DFT results

Crystal, Symmetry, System, experimental value, Theory, Remark, Result
vaesite (NiS₂), -, -, a = 5.687 Å, vdW-DF-cx, -, lattice constant a 5.558 Å
hexagonal FeGe, "P6/mmm, No. 191", -, "a = 4.995, c = 4.053 Å (hexagonal B35 (CoSn-type) kagome, undistorted 1x1x1, single crystal, 300 K, single-crystal X-ray diffraction)", rVV10, -, lattice constant a 4.991 Å; lattice constant c 4.095 Å
LiYbW2O8, P2/c, -, -, LDA, -, net magnetic moment 0.08 μB/atom
alpha-MoSi2, I4/mmm, -, "shear modulus 191 GPa, Young's modulus 421 GPa (ceramic), Poisson's ratio 0.17 (ceramic), C11 417 GPa, C12 115 GPa (C11b, single crystal, 0 K values), C13 87.5 GPa (C11b, single crystal, 0 K values)", PBE+D3, -, isotropic shear modulus 196 GPa; isotropic Young's modulus 455 GPa; isotropic Poisson's ratio 0.160; elastic constant C11 422 GPa; elastic constant C12 124 GPa; elastic constant C13 96.1 GPa
DyFeO₃, "Pnma, No. 62", -, "volume 11.31 Å³/atom (293 K, diffraction)", r²SCAN+rVV10, -, volume 11.1 Å³/atom
double perovskite Cs₂NaFeCl₆, "Fm3̄m, No. 225", -, -, r²SCAN+D4, the highest of several; with HSE06's ε∞, LO phonon at Γ 298 cm⁻¹
rock-salt NaCl, Fm-3m, on the r2SCAN structure, cohesive energy 640 kJ/mol (enthalpy of atomization), RPA, -, cohesive energy 3.23 eV per atom
K2Au2SnS4, P-1, -, -, GGA-PBE, -, formation energy -0.70 eV/atom